| formula | space group | system | functional | remark | result | observed |
|---|---|---|---|---|---|---|
| corundum-type indium oxide | R-3c | - | PW91 | without LO-TO splitting | highest optical phonon frequency at Γ 569 1/cm | highest zone-centre phonon = 590 cm⁻¹ (the highest Raman-active mode, of Eg symmetry, at room temperature, by Raman scattering, on a powder) |
| ordered W0.5Mo0.5N | Imm2 | uniaxial strain ∥ [010]: +2.4%, transverse dimensions constant | PBE | - | DOS near EF (about ±0.4 eV) 0.579 states/eV per atom; E_strained − E_unstrained 12.05 meV atom⁻¹; uniaxial normal stress (compression negative) 15.40 GPa | - |
| silica (SiO2) | Pna2_1 | - | PBEsol | - | longest O bond length in the first coordination shell 1.620 angstrom | - |
| ordered W0.5Mo0.5SSe | P3m1 | - | PBE+D3(BJ) | - | cell length a 3.212 angstrom; cell length c 12.39 angstrom; mass density 7.528 g/cm³; ⟨dNN⟩ 2.447 angstrom; d_min(S–first shell) 2.404 angstrom; longest S bond length in the first coordination shell 2.412 angstrom | - |
| ordered Ta0.5Nb0.5N | P-6 | -0.5% (0001) biaxial strain | PBEsol | - | E_strained − E_unstrained 1.279 meV atom⁻¹; half-trace of the in-plane stress tensor (compression negative) -3.353 GPa | - |
| ZrCo6Ge3Si3 | P-6m2 | under biaxial strain of +2% in the (0001) plane, other dimensions fixed | PBEsol | doubtful: the average over energy may be far from the value at the Fermi level itself, and can even change the other way | DOS near EF (about ±0.4 eV) 0.713 states/eV per atom | - |
| VAsCl | Amm2 | -3% (100) biaxial strain | PBE+D3(BJ) | - | cell length a 13.43 angstrom; b 3.025 angstrom; cell length c 4.981 angstrom; mass density 5.296 g/cm³; ⟨dNN⟩ 2.457 angstrom; d_min(As–first shell) 2.563 angstrom | - |
| 2H-silicon carbide | - | initial structure: wurtzite | MEAM (force field) | - | energy relative to the R3m phase 3.08 meV atom⁻¹ | - |
| Ba2InSbTe5 | Cmc21 | - | MACE-MPA-0 (machine-learned potential) | - | softest optical mode frequency at q = 0 (negative if unstable) 21.92 1/cm | - |
| Fe2Co3Cu3 | P4mm | +3.6% biaxial strain in the (001) plane | EAM (force field) | - | mean atomic volume 11.8 A^3/atom | - |
| CsMn2P2 | I4/mmm | -0.8% (001) biaxial strain | PW91 | - | mean atomic volume 21.3 A^3/atom | unstrained CsMn2P2 (I4/mmm): volume = 23.87 Å³/atom (diffraction) |
| ordered Ba0.75Sr0.25O | Pm-3m | under +2.25% shear between [110] and [001] | LDA | - | E_strained − E_unstrained 1.197 meV atom⁻¹; τ_shear 0.873 GPa | - |
| AuInSn | Cm | - | LDA | - | mean atomic volume 23.4 A^3/atom | - |
| MoPb2 | P6_222 | - | SevenNet-l3i5 (machine-learned potential) | doubtful: it relaxed to a cell whose proportions differ from the given one's by over 8% | mean atomic volume 23.6 A^3/atom | - |
| LiBeBi | P4/nmm | - | WC | - | formation enthalpy -0.04 eV/atom | - |
| BaAg2ZrTe4 | Cmm2 | under uniaxial strain of +3% in the [100] direction | SevenNet-l3i5 (machine-learned potential) | without LO-TO splitting | highest optical phonon frequency at Γ 226 1/cm | - |